Computed values

formula  space group  method  bulk elastic modulus [GPa]  expt.
Sn2GeS3Se3  P3m1  PET-OMat-S+D3(BJ) (machine-learned potential)  38  -
CsSiH2  C2  PET-OMAD-S (machine-learned potential)  9  -
RbKLaYO4  P2/m  CAM-B3LYP  79  -
Al3W2Mo  P2/m  PET-OMat-S (machine-learned potential)  163  -
BeHg2Te3  P3m1  PBEsol  45  -
YSc3C2S2  P3m1  SevenNet-0 (machine-learned potential)  113  -
Cu2Si  P-62m  PET-MAD-S 1.6 (machine-learned potential)  128  -
La2Co4B2SiGe  Amm2  PBEsol  124  -
LiRuF6  P312  PBEsol  27  -
ZnNi2In  P4/mmm  PBEsol  152  -
SrNiAuZn2  Cmcm  PBEsol  80  -
Cs2SrH4  I4/mmm  WC  16  -
Ge3S5Se  Cm  HSE06+D3(BJ)  48  -
CrB4  Pnnm  PET-OMAD-S (machine-learned potential)  263  bulk modulus = 232 GPa
Ru3Co2Al5  P2/m  MACE-MPA-0 (machine-learned potential)  186  -
TaW2Ga  P4/mmm  HSE06  242  -
Mo5Pt  Cmmm  PET-OMat-S (machine-learned potential)  248  -
Mg4O3F2  C2/m  PET-OMAD-S (machine-learned potential)  115  -
Rb2MgI2Cl2  I4/mmm  PBEsol  15  -
Al4InP4Sb  I-4  PBEsol  75  -
VP2  C2/m  PET-OMAD-S (machine-learned potential)  158  -
Y2Ga3Al3  Pmmm  HSE06  74  -
ScMgAu2  P4/mmm  PBEsol  97  -
AlNiP  P4/nmm  PET-OMat-S (machine-learned potential)  118  -